SrPbP in P-6m2, #187 | PET-OMat-S (machine-learned potential) | volume per atom 29.8 Å3/atom
La2PbS4 in I-42d, -1.5% uniaxial strain along [110] | DFT (PBE) | a 8.810 Å | unit-cell edge length c 8.793 Å | crystallographic density D_x 5.971 g/cm3 | average nearest-neighbor distance 2.924 Å | min. Pb–1NN distance 2.989 Å | longest Pb–X distance (X = first-shell neighbor) 3.213 Å
CaSrSn2Se6 in Imm2, #44 | HSEsol | computed min. direct gap 0.408 eV
V2CrN3 in Immm, #71 | DFT (PBE) (remark: doubtful) | crystallographic density D_x 6.146 g/cm3 | average nearest-neighbor distance 2.040 Å | a 2.930 Å | b-axis lattice constant 4.151 Å | unit-cell edge length c 8.703 Å | mean bond length between the V site and its 6 nearest neighbours 2.067 Å
GaAlNP in P3m1, +1.6% biaxial strain in the (0001) plane, other dimensions held | DFT (PBE) (remark: without LO-TO splitting) | highest-frequency Γ mode without LO–TO splitting 670 cm^-1
W3MoSe4Te4 in Pmm2, #25 | PBE+D3(BJ) | a 3.389 Å | b-axis lattice constant 13.37 Å | unit-cell edge length c 5.855 Å | crystallographic density D_x 9.223 g/cm3 | average nearest-neighbor distance 2.593 Å
In3GaAs2Bi2 in P-4m2, on the lattice of In3GaAs2Sb2 | DFT (PBE) | average nearest-neighbor distance 2.692 Å | mean bond length between the Bi site and its 4 nearest neighbours 2.799 Å
MgSiO3 in R32, #155 | DFT (PBEsol) | formation enthalpy -2.77 eV atom⁻¹; vs measured: MgSiO3 (enstatite, Pbca): formation enthalpy = -1550 kJ/mol (298 K)
ThCr2B6 in Immm | r2SCAN meta-GGA | volume per atom 9.4 Å3/atom; vs measured: volume = 9.67 Å³/atom (diffraction)
Al2SeS, ultrathin sheet | DFT (PBEsol) (remark: doubtful) | electron affinity 4.10 eV
Li2CuP in Fm-3m, #225 | DFT (PBEsol) (remark: doubtful: the cell is unstable against strain in DFT) | elastic constant C11 34.52 GPa | elastic constant C12 80.58 GPa | elastic constant C44 80.00 GPa
NbCo2 in Fd-3m, on the lattice of MoCo2 | r2SCAN meta-GGA | computed E_gap 0.00 eV; vs measured: unstrained NbCo2 (MgCu2 type, Fd-3m): band gap = 0 eV (a metal, no gap)
LuZrNO2 in Pmma, #51 | DFT (PBE) | average electron effective mass 0.30 m_e
α-Cr | DFT (PBEsol) | volume per atom 11.1 Å3/atom; vs measured: volume = 11.99 Å³/atom (diffraction)
Eu2CdSe3 in Pnma, #62 | PBE+U | magnetic moment per atom 2.33 Bohr magnetons per atom
Hf2NbTiO8 in I-42m, #121 | MACE-MPA-0+D3(BJ) (machine-learned potential) (remark: without LO-TO splitting) | highest-frequency Γ mode without LO–TO splitting 682 cm^-1